Calculated properties

LDA gives GaB5N4Sb2 in Amm2 a volume of 12.4 Å³/atom.

PET-OMat-S (machine-learned potential) gives ordered TlGeBr1.5I1.5 in Pmmm (under 1.5 GPa pressure) a volume of 35.4 Å³/atom.

PBEsol gives RuPbO3 in Imma a volume of 12.1 Å³/atom.

r2SCAN gives Ag3W4 in Fmm2 (uniaxially strained by -4.5% along [001]) a volume of 16.0 Å³/atom.

LDA gives VWN2 in P4/mmm (under 2.5 GPa pressure) a volume of 9.2 Å³/atom.

GFN1-xTB (tight binding) predicts that Ga7N2P5 in R3m has a volume of 19.9 Å³/atom.

PBEsol predicts that Sc2InAlO6 in R3 (at 2 GPa) has a volume of 10.9 Å³/atom.

BKS (force field) predicts that SiO2 in Cmce (uniaxially strained by +0.5% along [010]) has a volume of 17.5 Å³/atom. In experiments on unstrained SiO2 (P3221), the volume is 12.55 Å³/atom (diffraction).

PBE predicts that CuNa2Si2O6 in P21/c has a volume of 13.5 Å³/atom.

PBEsol+D3 predicts that ordered NaCl0.2Br0.8 in I4/mmm has a volume of 24.7 Å³/atom.

PBE+U predicts that VCr2InO8 in C2/m has a volume of 16.1 Å³/atom.

PBE predicts that Sn3Zr3N8 in R3 has a volume of 15.9 Å³/atom.

MACE-MPA-0+D3(BJ) (machine-learned potential) predicts that CsLaTe2 in R-3m has a volume of 42.6 Å³/atom.

PET-OMat-S (machine-learned potential) gives FePb2TaO6 in Fm-3m (remark: not the ground state) a volume of 12.7 Å³/atom.

PET-OMat-S (machine-learned potential) gives NiTiSi4 in F222 (under 20 GPa pressure) a volume of 11.9 Å³/atom.

MACE-MPA-0 (machine-learned potential) predicts that AlGaYN3 in Imm2 has a volume of 11.2 Å³/atom.

Stillinger-Weber (force field) predicts that Zn2SSe in P3m1 (+0.8% biaxial strain in the (0001) plane) has a volume of 21.5 Å³/atom.

r2SCAN gives Al2Ga4P3As3 in P3m1 (uniaxially strained by -0.5% along [11-20]) a volume of 21.5 Å³/atom.

MACE-MPA-0 (machine-learned potential) gives Zn2MgO3 in I-4m2 a volume of 12.4 Å³/atom.

PBE+U predicts that Ga4Fe3YO12 in C2 has a volume of 12.5 Å³/atom.

PET-OMAD-S (machine-learned potential) predicts that ordered CdSe0.25Te0.75 in C2/m has a volume of 25.9 Å³/atom.

MACE-MPA-0 (machine-learned potential) gives HfTa2Si6 in C222 a volume of 15.0 Å³/atom.

PBEsol gives SnTiBa2O6 in P4/mmm (uniaxially strained by -1% along [001]) a volume of 13.2 Å³/atom.

SevenNet-0 (machine-learned potential) gives rhombohedral BiAgSe2 in R-3m (+1.2% (11-20) biaxial strain) a volume of 25.6 Å³/atom. Experiment gives unstrained BiAgSe2 (R-3m) a volume of 24.77 Å³/atom (diffraction).

SevenNet-0 (machine-learned potential) predicts that GaBSb2 in C2/m has a volume of 20.5 Å³/atom.

PBEsol gives TiSnSrBaO6 in Pmmm (uniaxially strained by +1.5% along [001]) a volume of 13.1 Å³/atom.

Stillinger-Weber (force field) predicts that CdHgTe2 in P3m1 (+1% uniaxial strain along [11-20]) has a volume of 34.0 Å³/atom.

GFN1-xTB (tight binding) predicts that W3NbS8 in P63/mmc has a volume of 16.8 Å³/atom.

r2SCAN gives Al5Mg3 in P2/m a volume of 18.0 Å³/atom.

PET-OMat-S (machine-learned potential) predicts that CrWO6 in P4/mmm (under 12 GPa pressure) has a volume of 12.9 Å³/atom.

LDA predicts that 1T-HfSe2 in P-3m1 has a volume of 23.2 Å³/atom.

rigid-ion Morse (force field) gives ZnCaSi2O6 clinopyroxene a volume of 11.1 Å³/atom. Measurements on it find a volume of 11.18 Å³/atom (diffraction).